Computed values

Formula & Symmetry & Case & experimental value & Theory & Remark & Result \\
\hline
zincblende GeSi & - & pressurized to 6 GPa & - & PBEsol on HSE06 bands with spin–orbit coupling & - & isotropically averaged electron mobility μe at 300 K 1008 cm²/Vs; 300 K hole mobility μp, avg. over crystal directions 1520 cm²/Vs \\
BiLi₂O₄Tl & I4̄2m, tetragonal & - & - & AFQMC & - & cohesive energy 3.775 eV/atom \\
Cd₂Pt₆Rh₃Zn & C2/m, monoclinic & - & - & vdW-DF2 & - & N(E) within ~0.4 eV of EF 1.007 states/eV per atom; mixing energy relative to RhPt₂Zn and RhPt₂Cd in the Cmmm structure 4.688 meV/atom \\
ZnIn2Se4 & I-4 & - & band gap = 1.82 eV & PBEsol & - & calculated bandgap energy 0.93 eV \\
PbZn3Se2Te2 & Pm & - & - & WC & doubtful: it includes the strain energy of another functional's geometry & E_form -0.39 eV/atom \\
TlGaSSe & P63mc & - & - & r²SCAN+D3(BJ) & - & directionally averaged hole effective mass (harmonic mean) 0.672 m₀ \\
Ge₄Pb₅Si₃ & P3m1, trigonal & - & - & PBEsol & without LO-TO splitting & highest optical phonon frequency at Γ 375 cm^-1 \\
palmierite-type Ba₃O₈V₂ & - & pressurized to 12 GPa & Ba3O8V2 (R-3m) at ambient pressure: band gap = 3.57 eV (powder, UV-vis diffuse reflectance) & r²SCAN+SOC & - & calculated Eg^dir 4.507 eV \\